CaRhO6Br (P312), on the lattice of SrRhO6Br by GGA-PBEsol → m_h* (harmonic average over directions) 1.247 m_0, shear modulus (VRH average) 40.68 GPa, E_Hill 103.0 GPa, single-crystal elastic constant C11 200.1 GPa, single-crystal elastic constant C12 76.68 GPa
hexagonal AlIrLa (P-62m) by GGA-PBEsol → volume 20.3 Å³ per atom
trigonal Al4In2N3P3 (P3m1) by PET-OMat-S (machine-learned potential) → frequency of the lowest Γ-point optical mode (negative values denote imaginary frequencies) 39.21 cm-1
trigonal CuF6InRb (P312) by HSE06 hybrid DFT → largest atomic spin magnetic moment 0.844 Bohr magnetons
tetragonal InTe, +2.4% uniaxial strain along [001] by DFT-LDA → R(589 nm) 54.11 %, n at 589 nm 5.314, absorption index k at 589 nm 2.541, n at 193 nm 0.896, absorption index k at 193 nm 2.087
cubic AlMgNbRu (F-43m) by GGA-PBEsol (remark: doubtful) → m_h* (harmonic average over directions) 0.352 m_0
rhombohedral ClHLi2 (R-3m), +1% biaxial strain in the (0001) plane by vdW-DF-cx → electron band mass 0.49 m_0
monoclinic GaO4Ta (C2/m) by SCAN (remark: doubtful: it includes the strain energy of another functional's geometry) → formation enthalpy -2.69 eV per atom
cubic Fe4NbRh (F-43m), spins parallel by GGA-PBEsol → net magnetic moment μ 1.04 Bohr magnetons per atom
Cl (Cmce), at 6 GPa by vdW-DF-cx (remark: without LO-TO splitting) → highest Γ-point phonon frequency 431 cm-1; vs experimental value: Cl (Cmce) at ambient pressure: highest zone-centre phonon = 539 cm⁻¹ (Raman spectroscopy)
tetragonal Co5MoPtTa (P4/mmm) by r2SCAN meta-GGA → density ρ 13.00 g cm⁻³, mean nearest-neighbour distance 2.538 Å, lattice parameter a 3.704 Å, length of lattice vector c 7.136 Å, average Pt-site bond length (12 nearest neighbors) 2.629 Å
monoclinic CaO5Sn2 (C2/c) by GLLB-SC → m_h* (harmonic average over directions) 2.181 m_0